Mn2NCl (space group P3m1, #156), using the Co2NCl cell parameters by MS2 -> net magnetization 1.0 μ_B/atom
Cs2K3NaO2Te (space group P-4m2) by MACE-MPA-0 (machine-learned potential) -> bulk modulus B_0 17 GPa
Na2Cr3SbO8 (space group R-3m, #166) by PBE+U -> formation energy from the elements -2.2 eV per atom
SrPbRu2O6 (space group I-42m, #121), +1% (110) biaxial strain by WC -> net magnetization 0.3 μ_B/atom
AgPt (space group P3m1, #156) by DFT (PBEsol) -> formation energy from the elements 0.0 eV per atom
InGa2N2Sb (space group P3m1) by DFT (PBEsol) -> average DOS within approximately ±0.2 eV of the Fermi level 0.213 states/eV per atom
molybdic oxide (space group Ama2, #40) by r2SCANh -> calculated bandgap energy 3.3 eV; vs measured: MoO3 (orthorhombic alpha-MoO3, Pnma): band gap = 3.2 eV
ZrRuC (space group P-62m), +2.4% biaxial strain in the (11-20) plane, other dimensions held by DFT (PBE) -> average DOS within approximately ±0.2 eV of the Fermi level 0.500 states/eV per atom, strain energy 24.51 meV per atom, average in-plane stress (σ_xx + σ_yy)/2 (tensile > 0) 12.31 GPa
Ba2TiSnO6 (space group P4/mmm, #123) by LAK (remark: doubtful: it includes the strain energy of another functional's geometry) -> formation energy from the elements -2.9 eV per atom
gamma-Ge3N4 (space group Fd-3m) by DFT (PBE) -> calculated min. direct gap 1.977 eV
Ga4AsBi3 (space group Amm2, #38) by SevenNet-l3i5 (machine-learned potential) -> shear modulus (VRH average) 13.15 GPa, VRH Young's modulus 34.92 GPa
ZrTi5N6 (space group C2/m, #12) by PET-OMat-S (machine-learned potential) -> shear modulus (VRH average) 146.3 GPa, VRH Young's modulus 369.5 GPa
WGeSi (space group Amm2, #38), -1% [010] uniaxial strain by AM05 (remark: doubtful) -> average DOS within approximately ±0.4 eV of the Fermi level 0.182 states/eV per atom
MgZnO2 (space group P3m1) by GW (G₀W₀@LDA) -> calculated min. direct gap 3.696 eV; vs measured: MgZnO2 (alloy, P63mc): band gap = 4.5 eV (film)
ScSbSeTe2, nanosheet by RPBE (remark: doubtful) -> E_vac − E_CBM 4.7 eV
InGaAlP3 (space group Cm, #8) by DFT (PBEsol) (remark: doubtful) -> electron effective mass m* 0.35 m_e
MgIn2HfO6 (space group P-3m1, #164) by DFT (r2SCAN) -> electron effective mass m* 0.33 m_e
mercury gallium telluride (space group I-4, #82) by PET-MAD-S 1.6 (machine-learned potential) -> atomic volume 33 Å^3/atom
GdMn4P12 (space group Im-3) by PBE+U -> length of lattice vector a 7.930 Å
germanium carbide (space group P3m1, #156) by GW (G₀W₀@PBEsol) -> calculated bandgap energy 2.6 eV
LiBeAs (space group P4/nmm) by PBE0@PBE -> calculated bandgap energy 2.3 eV
AsI3 (space group R-3), +1.6% uniaxial strain along [1-100] by rev-vdW-DF2 -> strain energy 0.815 meV per atom, σ_uniaxial (tensile > 0) 0.462 GPa
Ni3Ag (space group Fm-3m, #225) by DFT (PBEsol) (remark: doubtful: it includes the strain energy of another functional's geometry) -> formation energy from the elements 0.3 eV per atom
GaGe (space group I-4m2, #119) by DFT (PBEsol) -> length of lattice vector a 5.102 Å, c 2.786 Å, crystal density 6.519 g/cm^3, average nearest-neighbour interatomic distance 2.644 Å
Ti4NbN5 (space group C2/m, #12), +2% [100] uniaxial strain by DFT (PBE) -> longest center-to-vertex distance in the Nb coordination polyhedron 2.202 Å, mean transverse normal strain -0.554 %
AuInO3 (space group C2/c, #15), -3% (010) biaxial strain by PET-MAD-S 1.6 (machine-learned potential) -> strain energy 16.51 meV per atom, average in-plane stress (σ_xx + σ_yy)/2 (tensile > 0) -6.924 GPa
InGa3Se3S (space group P3m1, #156) by r2SCAN+rVV10 -> lowest zone-centre optic mode frequency (negative when imaginary) 19.53 cm-1
KSbS2 (space group R-3m, #166) by DFT (PBE) -> bulk modulus B_0 40 GPa
BiAs3Se2Te4 (space group R3m, #160) by PBE+D3(BJ) -> atomic volume 27 Å^3/atom
In4Ga4As3Sb5 (space group Pmm2, #25) by DFT (PBEsol) -> formation energy from the elements -0.1 eV per atom
rutile magnesium fluoride, -1.6% (001) biaxial strain by CHGNet 0.3.0 (machine-learned potential) -> atomic volume 11 Å^3/atom; vs measured: unstrained MgF2 (P42/mnm): volume = 10.73 Å³/atom (diffraction)
MgCd4Se2Te3 (space group I-4m2), -0.75% uniaxial strain along [110] by mBJ -> calculated bandgap energy 1.9 eV